First-principles data

r2SCAN predicts that Hf2CuRh (P4/mmm) has a DOS near EF (about ±0.2 eV) of 0.906 states/eV per atom and a mean Fermi velocity ⟨vF⟩ of 3.742 10⁵ m/s.
PBEsol+D3(BJ) predicts that Cu2SnS3 (Imm2) (+2% biaxial strain in the (001) plane, other dimensions held) has a DOS near EF (about ±0.2 eV) of 0.084 states/eV per atom.
r²SCAN+rVV10 gives tetragonal LaPtAsO (P4/nmm, No. 129) a DOS near EF (about ±0.2 eV) of 0.351 states/eV per atom.
r2SCAN gives rhombohedral Sc2SiSe (R-3m, No. 166) a DOS near EF (about ±0.2 eV) of 0.189 states/eV per atom, a mean Fermi velocity ⟨vF⟩ of 5.463 10⁵ m/s, a free-carrier plasma energy averaged over all directions of 2.630 eV, a Drude plasma frequency for light polarized in the basal plane of 2.773 eV, an intraband plasma frequency ωp (E ∥ c) of 2.316 eV and a bulk resistivity × MFP, directional mean of 41.78 10⁻¹⁶ Ω m².
r2SCAN predicts that tetragonal intermetallic Zn2Cu (P4/nmm, No. 129) ((001) plane strained biaxially by -3.6%, remaining dimensions unchanged) has a DOS near EF (about ±0.2 eV) of 0.200 states/eV per atom, a strain-induced change in total energy of 27.28 meV atom⁻¹ and an avg. in-plane stress (+ = tension) of -10.14 GPa.
vdW-DF-cx predicts that monoclinic HfTaNbSi6 (hafnium tantalum niobium silicide) (P2, No. 3) has a DOS near EF (about ±0.2 eV) of 0.225 states/eV per atom.
Experiment gives unstrained Fe3Ge (Pm-3m) an ordered moment of 2.2 μB (for Fe, magnetization and Mossbauer spectroscopy). HISS predicts that D03 Fe3Ge (+3% (110) biaxial strain) (remark: doubtful: the cells may be in different spin or electronic states, so their differences needn't come from the stated change) has a DOS near EF (about ±0.2 eV) of 0.314 states/eV per atom, a spin polarisation near the Fermi level of -34.16 %, a maximum spin magnetic moment on a single atom of 3.028 μ_B, a strain-induced change in total energy of -100.4 meV atom⁻¹ and an avg. in-plane stress (+ = tension) of 1.976 GPa.
BEEF-vdW predicts that tetragonal intermetallic HfZrIn (P4/nmm, No. 129) (-3.6% (110) biaxial strain) has a DOS near EF (about ±0.2 eV) of 0.830 states/eV per atom, a strain-induced change in total energy of 46.43 meV atom⁻¹ and an avg. in-plane stress (+ = tension) of -9.478 GPa.
WC gives hexagonal WCoGe (tungsten cobalt germanide) (P63mc, No. 186) (using the NbCoGe cell parameters) a DOS near EF (about ±0.2 eV) of 0.998 states/eV per atom.
PBEsol predicts that tetragonal HfZr3P2 (hafnium zirconium phosphide) (I4mm, No. 107) (using the HfTi3P2 cell parameters) has a DOS near EF (about ±0.2 eV) of 0.456 states/eV per atom, a free-carrier plasma energy averaged over all directions of 5.092 eV, a Drude plasma frequency for light polarized in the basal plane of 5.375 eV, an intraband plasma frequency ωp (E ∥ c) of 4.473 eV, a bulk resistivity × MFP, directional mean of 11.59 10⁻¹⁶ Ω m² and a basal-plane ρλ of 11.04 10⁻¹⁶ Ω m².
LDA gives tetragonal intermetallic Sc2CuSn (P4/mmm, No. 123) a DOS near EF (about ±0.2 eV) of 0.853 states/eV per atom and a mean Fermi velocity ⟨vF⟩ of 2.531 10⁵ m/s.
HSE06 gives VRuRhPt (Pmmm) a DOS near EF (about ±0.2 eV) of 0.326 states/eV per atom and a mean Fermi velocity ⟨vF⟩ of 7.471 10⁵ m/s.
r2SCAN predicts that orthorhombic BaInSi2Ge (Imm2, No. 44) has a DOS near EF (about ±0.2 eV) of 0.325 states/eV per atom, a free-carrier plasma energy averaged over all directions of 4.630 eV and a bulk resistivity × MFP, directional mean of 18.38 10⁻¹⁶ Ω m².
BEEF-vdW predicts that B19 TiPt (Pmma, No. 51) (under +2.25% shear between [100] and [010]) has a DOS near EF (about ±0.2 eV) of 1.097 states/eV per atom, a mean Fermi velocity ⟨vF⟩ of 3.183 10⁵ m/s, a strain-induced change in total energy of 1.621 meV atom⁻¹ and a tangential stress of 1.432 GPa.
optB88-vdW gives tetragonal Pd5AgSi (palladium silver silicide) (P4/mmm, No. 123) a DOS near EF (about ±0.2 eV) of 0.435 states/eV per atom.
MS1 predicts that TiSb2 (P4/nmm) has a DOS near EF (about ±0.2 eV) of 0.482 states/eV per atom.
r2SCAN gives cubic intermetallic YbPdAg4 (F-43m, No. 216) (using the YbPdCu4 cell parameters) (remark: doubtful) a DOS near EF (about ±0.2 eV) of 0.574 states/eV per atom.
r²SCAN+SOC predicts that BaCa2Al (P4/mmm) (on the lattice of BaCa2Mg) (remark: doubtful) has a DOS near EF (about ±0.2 eV) of 1.091 states/eV per atom.
LDA gives tetragonal intermetallic BaZnIn3 (I-4m2, No. 119) a DOS near EF (about ±0.2 eV) of 0.325 states/eV per atom.
PBEsol predicts that rhombohedral B4N2PAs (R3m, No. 160) has a DOS near EF (about ±0.2 eV) of 0.048 states/eV per atom, a Hill-averaged shear modulus GH of 134.4 GPa, a Hill-averaged Young's modulus of 331.1 GPa, an elastic modulus C11 of 337.7 GPa, an elastic modulus C12 of 128.6 GPa and an elastic modulus C13 of 97.21 GPa.
WC predicts that CsCl-type LaAg (Pm-3m) has a DOS near EF (about ±0.2 eV) of 1.081 states/eV per atom and a mean Fermi velocity ⟨vF⟩ of 4.677 10⁵ m/s.
rev-vdW-DF2 predicts that B32 lithium aluminide (+0.75% (110) biaxial strain) has a DOS near EF (about ±0.2 eV) of 0.185 states/eV per atom, a mean Fermi velocity ⟨vF⟩ of 5.453 10⁵ m/s, a strain-induced change in total energy of 0.644 meV atom⁻¹ and an avg. in-plane stress (+ = tension) of 0.859 GPa.
r2SCAN predicts that tetragonal Ta2SiP3 (P-4m2, No. 115) has a DOS near EF (about ±0.2 eV) of 0.211 states/eV per atom, a free-carrier plasma energy averaged over all directions of 3.588 eV, a Drude plasma frequency for light polarized in the basal plane of 4.140 eV, an intraband plasma frequency ωp (E ∥ c) of 2.085 eV, a bulk resistivity × MFP, directional mean of 24.42 10⁻¹⁶ Ω m² and a basal-plane ρλ of 18.68 10⁻¹⁶ Ω m².
optPBE-vdW gives CeOsSi3 (I4mm) a DOS near EF (about ±0.2 eV) of 1.041 states/eV per atom.
r2SCAN gives ZrCr2Mn (F-43m) (on the lattice of TiCr2Mn) (remark: doubtful) a DOS near EF (about ±0.2 eV) of 0.498 states/eV per atom, a mean Fermi velocity ⟨vF⟩ of 4.495 10⁵ m/s, a spin polarisation near the Fermi level of -39.09 % and a maximum spin magnetic moment on a single atom of 1.974 μ_B.
HSE06 predicts that tetragonal intermetallic NiInCu2 (I-4m2, No. 119) has a DOS near EF (about ±0.2 eV) of 0.317 states/eV per atom and a mean Fermi velocity ⟨vF⟩ of 10.44 10⁵ m/s.
r2SCAN predicts that tetragonal Hf3VCN2 (I4mm, No. 107) has a DOS near EF (about ±0.2 eV) of 0.476 states/eV per atom.
rSCAN gives hexagonal vanadium diboride (+3% [0001] uniaxial strain) a DOS near EF (about ±0.2 eV) of 0.428 states/eV per atom and a mean Fermi velocity ⟨vF⟩ of 4.816 10⁵ m/s.
HSEsol predicts that tetragonal intermetallic In4RhCu (I422, No. 97) has a DOS near EF (about ±0.2 eV) of 0.321 states/eV per atom.
r²SCAN+rVV10 predicts that hexagonal HfVSe2Te2 (P-6m2, No. 187) has a DOS near EF (about ±0.2 eV) of 0.390 states/eV per atom, a spin polarisation near the Fermi level of 35.47 % and a maximum spin magnetic moment on a single atom of 1.485 μ_B.
r²SCAN+SOC predicts that Cu5In (C2/m) (-3% biaxial strain in the (001) plane) has a DOS near EF (about ±0.2 eV) of 0.292 states/eV per atom.
HSE06 gives Sc2TiN (Immm) a DOS near EF (about ±0.2 eV) of 0.442 states/eV per atom and a mean Fermi velocity ⟨vF⟩ of 3.806 10⁵ m/s.